First-principles data

Nd$_2$NiO$_4$ in Fmmm, pressurized to 5 GPa | GGA-PBEsol | V/N: 11.9 Å³/atom; vs experiment: Nd2NiO4 (Cmce) at ambient pressure: volume 13.04 Å³/atom (diffraction)